Simulation summary

| compound | space group | measured | method | result |
|---|---|---|---|---|
| Li₃N | Pm3̄n, cubic | Li3N (P6/mmm): volume 11.36 Å³/atom (diffraction) | r2SCAN | volume 7.8 Å³ per atom |
| RbCaN₆Br | Cmmm, orthorhombic | - | r2SCAN | formation energy -0.52 eV per atom |